Computed values

Within r2SCAN+rVV10, thallium bismuth selenide (TlBiSe2) (P-3m1, No. 164) is found to have a compression modulus of 42 GPa. Measurements on TlBiSe2 (R-3m) find a bulk modulus of 35.1 GPa (powder, equation of state under pressure). InGaSe3 (Cc) was studied in r2SCAN+rVV10, where its shear modulus equals 18 GPa and its elastic modulus (E) equals 46 GPa. Within r²SCAN, Ti2Zr (P6/mmm, No. 191) is found to have a current spin polarization (I_maj − I_min)/(I_maj + I_min) of 0.00 %, a smallest unscreened plasma frequency for any polarisation direction of 2.61 eV, a largest principal value of the plasma frequency tensor of 2.68 eV, a product of bulk resistivity and electron mean free path of 19.8 10⁻¹⁶ Ω m², a product of bulk resistivity and mean free path along the most favourable axis of 19.2 10⁻¹⁶ Ω m² and a resistivity times electron mean free path along the axis where the product is largest of 20.0 10⁻¹⁶ Ω m². MgAs2O6 (P-31m, No. 162) was studied in HSE06, where its calculated lowest direct bandgap equals 5.61 eV, its density ρ equals 5.02 g/cm^3 and its decomposition energy ΔEd (compound minus competing phases) equals -38 meV atom⁻¹. Within r²SCAN, Na5Ca2LaN2 (P-3m1) (spin-orbit: if heavy) is found to have an electron-phonon resistivity at 300 K along the direction of highest conductivity of 4.51 μΩ·cm, a resistivity anisotropy ρ_max/ρ_min of 160.16, a ρph(77 K) from Ziman's formula (r2SCAN, with any SOC correction) of 1.15 μΩ·cm, a relative increase in electron-phonon resistivity with temperature at 300 K in r²SCAN (spin-orbit correction included, if any) of 0.362 % per K, a r2SCAN Drude scattering time τ of electrons at 300 K, including any SOC correction of 42.0 fs and a Drude plasma energy at the r2SCAN level, with any correction for the spin-orbit interaction of 4.16 eV. Within r²SCAN, Al2BiYO6 (R3, No. 146) is found to have an optical dielectric constant calculated with r2SCAN of 4.86. Within r2SCAN+rVV10, Sn7PbO16 (P2, No. 3) is found to have a shear modulus of 84 GPa and an elastic modulus (E) of 220 GPa. Within Boltzmann equation in r2SCAN+rVV10, with Hg's mass set to 112.4, HgCaSi (F-43m, No. 216) (temperature: 300, mass of: Hg, mass: 112.4) (remark: without scattering by electrons) is found to have an average lattice thermal conductivity at 300 K (BTE, r2SCAN) with the atomic mass of one element changed of 1.50 W/(m K), a r2SCAN Boltzmann-transport lattice thermal conductivity κl along the best-conducting direction at 300 K after mass substitution on one element of 1.50 W/(m K), a lowest directional κL at 300 K (r2SCAN, phonon BTE, mass of one element altered) of 1.50 W/(m K), a κL,max/κL,min at 300 K (r²SCAN, BTE, mass of one element modified) of 1.00, a κ_lat (avg., isotopically pure, 300 K, r2SCAN-BTE, mass of one element modified) of 1.51 W/(m K) and a BTE-calculated LTC along the a axis at 300 K using r2SCAN with one element assigned a different mass of 1.50 W/(m K). RhCrMgO4 (Imma, No. 74) (temperature: 300) was studied in Boltzmann equation in PET-OMat, on a structure that the potential relaxed and DFT didn't, where its wave-like tunneling fraction of κL at 300 K from the Boltzmann transport equation with a machine learning potential equals 0.59 %, its Γ_4ph/Γ_total of heat-carrying modes (300 K, BTE, ML potential) equals 3.3 %, its MFP below which phonons contribute 50% of κ_lat at 300 K (ML potential, BTE) equals 169.7 nm, its phonon thermal conductivity along a at 300 K from the BTE with MLIP force constants equals 55.79 W/(m K), its κ_lat along the b axis at 300 K from the phonon Boltzmann equation with a machine-learned potential equals 45.28 W/(m K) and its c-axis lattice thermal conductivity at 300 K from the Boltzmann transport equation with a machine-learned potential equals 45.15 W/(m K). Within r2SCAN+DMFT at 600 K with a fixed double counting, CoFeGe4 (Cmmm, No. 65) (remark: with mostly assumed scattering) is found to have an electronic contribution to the thermal conductivity of the paramagnetic phase at 600 K (DMFT) of 8.2 W/(m K). Within phonons at Γ and the response to a field (r2SCAN+rVV10), ScSiTe3 (R-3, No. 148) (temperature: 600, bands: hse06, carriers: electrons, doping: 19) is found to have an ε_static as supplied to AMSET of 12.8 and an effective polar-optical-phonon (POP) energy of 30 meV. Within r²SCAN, Pd6Ag5Zn (P2/m) is found to have a density ρ of 10.98 g/cm^3, a decomposition energy ΔEd (compound minus competing phases) of 6 meV atom⁻¹, an atomisation energy per atom of 3.53 eV/atom and a density of states at the Fermi level of 0.35 per eV per atom. Within r²SCAN, the (112) surface of SrSm2Se4 (I-42d) is found to have an E_surf of 0.65 J/m². Within r²SCAN, Cu2Y14P6S7 (R-3m, No. 166) is found to have a smallest eigenvalue of the plasma frequency tensor of 2.62 eV, an intermediate principal plasma energy normalized to the largest of 1, an integrated solar absorptance A_sol of an optically flat surface of 49 %, a T_vis (daylight, 10 nm thick film) of 81 %, a LSPR quality factor −ε′/ε″ (λ = 633 nm) of 0.09 and a reflectance (633 nm) of 21 %. Within Boltzmann equation in r2SCAN, BaSiN2 (Cmce, No. 64) (temperature: 300) is found to have an isotropic average of the lattice thermal conductivity tensor at 300 K (Boltzmann transport, r2SCAN meta-GGA) of 7.62 W/(m K), a lattice thermal conductivity along the least conductive direction at 300 K (BTE, r2SCAN) of 3.75 W/(m K), a κL anisotropy (max/min) at 300 K from the r²SCAN phonon BTE of 2.59, a mean fractional phonon linewidth ⟨Γ/ω⟩ at T = 300 K from r²SCAN of 1.3 % and a fraction of the phonon thermal conductivity carried by interband tunneling at 300 K (r2SCAN BTE) of 2.95 %. Within G0W0@r2SCAN, HfBi2O4S (Pc, No. 7) is found to have a G0W0 onset of fast impact ionisation for electrons of 8.4 eV, a calculated G0W0 band gap used for the impact ionization rates of 1.98 eV, a hole energy at the onset of rapid impact ionization from G₀W₀ of 5.6 eV and a hot-electron lifetime 15 eV above the conduction band edge (G0W0) of 0.81 fs. Within HSE06, trigonal yttrium oxide sulfide is found to have a calculated lowest direct bandgap of 4.38 eV, a density ρ of 4.92 g/cm^3 and a decomposition energy ΔEd (compound minus competing phases) of -96 meV atom⁻¹. Experimentally, Y2O2S (P-3m1) has a density of 4.86 g/cm³ (trigonal, 293 K). Within r²SCAN, V4SiC2 (Cmcm, No. 63) is found to have a calculated bandgap of 0.00 eV. Within r²SCAN, Tc3O8 (Pmma) is found to have a largest local moment of 0.36 μB, a saturation magnetization of 0.00 T and a magnitude of the spin polarisation of the Fermi-level density of states of 2 %. Within r²SCAN, Mg3B4O (R-3m, No. 166) is found to have an electron-phonon resistivity at 300 K of 16.6 μΩ·cm. Within r²SCAN, β1-ZnNi (P4/mmm, No. 123) is found to have a phonon-limited resistivity at 300 K along the most conductive direction (r2SCAN) of 2.55 μΩ·cm, a r2SCAN electrical resistivity anisotropy ratio (max/min) of 1.95, a Ziman resistivity ρe-ph at T = 77 K (r²SCAN) of 0.59 μΩ·cm, a r2SCAN phonon-limited TCR at 300 K of 0.361 % per K, an electron transport lifetime τtr at 300 K (Drude model, r2SCAN) of 31.0 fs and a r2SCAN plasma frequency of 6.47 eV. HfAl10Tl8Cs2Ge9O40 (P-4, No. 81) was studied in HSE06, where its calculated lowest direct bandgap equals 4.83 eV, its density ρ equals 4.53 g/cm^3 and its decomposition energy ΔEd (compound minus competing phases) equals 21 meV atom⁻¹. AlGaTb (P-6m2, No. 187) was studied in r²SCAN, where its density ρ equals 6.89 g/cm^3, its decomposition energy ΔEd (compound minus competing phases) equals 21 meV atom⁻¹ and its density of states at the Fermi level equals 0.35 per eV per atom. Within r2SCAN+U, Ba3Ti3O8 (P-1) is found to have a heat of formation of -3.24 eV/atom.